DFT results

Q: What does revPBE+D3 give for Ba₃InS₄Cl (I4/mcm)?
A: The formation enthalpy is -1.93 eV per atom.

When Na3Sn2ClF6 (R-3c) is measured, the band gap is 3.88 eV (UV-vis-NIR diffuse reflectance).
Task: estimate the r2SCAN0 result for Na₃Sn₂ClF₆ (R3̄c) (r2SCAN-optimized structure).
Answer: calculated energy band gap 5.20 eV

When CsBiGeS4 (P21/c) is measured, the volume is 28.72 Å³/atom (153 K, diffraction).
Q: What does AM05 give for CsBiGeS₄ (P2₁/c)?
A: The atomic volume is 29.2 Å³ per atom.

Q: What does PBE0 give for gallium(III) bromide (GaBr₃) (P2₁/c)?
A: The cell length a is 9.487 Å, the unit cell dimension b is 6.343 Å, the unit-cell parameter c is 11.973 Å and the angle β between lattice vectors a and c is 108.36 °.

Q: What does BLYP give for corundum-type Mg₄Nb₂O₉?
A: The electronic contribution to the dielectric constant is 3.98.

Task: estimate the LDA result for barium nickel tantalate (Ba₃NiTa₂O₉) (P3̄m1) (remark: in its own antiferromagnetic order).
Answer: magnetic moment per atom 0.00 μ_B/atom

Experimentally, Tm2S3 (cubic) has a band gap of 2.43 eV.
Q: What does r2SCAN0 give for bixbyite-type thulium sesquisulfide (r2SCAN-optimized structure) (remark: 4f levels left out)?
A: The calculated energy band gap is 4.12 eV.

Experiment gives CsCdInTe3 (C2/c) a band gap of 1.78 eV (direct).
Q: What does G₀W₀@HSE06 give for CsCdInTe₃ (C2/c) (after r2SCAN+rVV10 structural relaxation)?
A: The calculated smallest direct gap is 2.72 eV.

In the lab, Rh2O3 (phase not stated) shows a formation enthalpy of -91.5 kcal/mol (298 K).
Task: estimate the revPBE result for rhodium sesquioxide (Rh₂O₃) (R3̄c).
Answer: formation enthalpy -0.52 eV per atom

Experiment gives CsSc(SeO3)2 (Pnma) an optical gap of 5.2 eV (298 K, UV-vis diffuse reflectance).
Task: estimate the GGA-PBE result for CsSc(SeO₃)₂ (Pnma).
Answer: calculated energy band gap 4.20 eV

Experiment gives CsCl (Pm-3m) a highest zone-centre phonon of 101 cm⁻¹ (film, far-infrared transmission).
Q: What does SCAN give for alpha-CsCl (Pm-3m) (remark: without LO-TO splitting)?
A: The top zone-centre optical mode is 98 1/cm.

Experiment gives Na2SO3 (P-3) a cohesive energy of 2364 kJ/mol (enthalpy of atomisation at 298.15 K).
Task: estimate the diffusion Monte Carlo result for sodium sulphite (Na₂SO₃) (P3̄) (r2SCAN-optimized structure).
Answer: E_coh 4.03 eV per atom

When SrPbO3 (Pnma) is measured, a = 5.964, b = 8.32, c = 5.86 Å (diffraction, on the paper's own axes).
Q: What does GGA-PBEsol give for orthorhombic strontium plumbate (Pnma)?
A: The cell length a is 6.018 Å, the unit cell dimension b is 8.335 Å and the unit-cell parameter c is 5.858 Å.

In the lab, LiH (Fm-3m) shows a zone-centre TO phonon of 584 cm⁻¹ (table mostly at 300 K).
Task: estimate the r2SCAN+D4 result for NaCl-type lithium hydride.
Answer: ωTO(Γ) 609 1/cm

Measurements on AgAsSe2 (phase not stated) find a formation enthalpy of -54.4 kJ/mol (298 K, EMF).
Task: estimate the vdW-DF3-opt2 result for AgAsSe2 (R-3m).
Answer: formation enthalpy -0.09 eV per atom

When Tm2ZnS4 (Pnma) is measured, the band gap is 3.6 eV (olivine type).
Q: What does r²SCAN give for olivine Tm₂ZnS₄ (remark: 4f levels left out)?
A: The calculated energy band gap is 2.79 eV.